NdAu2Si2 [I4/mmm] by r2SCAN → volume 19.0 Å^3/atom [lab value: volume 18.63 Å³/atom (diffraction)]
LaPbSn2 [P4/mmm, No. 123] by r2SCAN → volume 28.6 Å^3/atom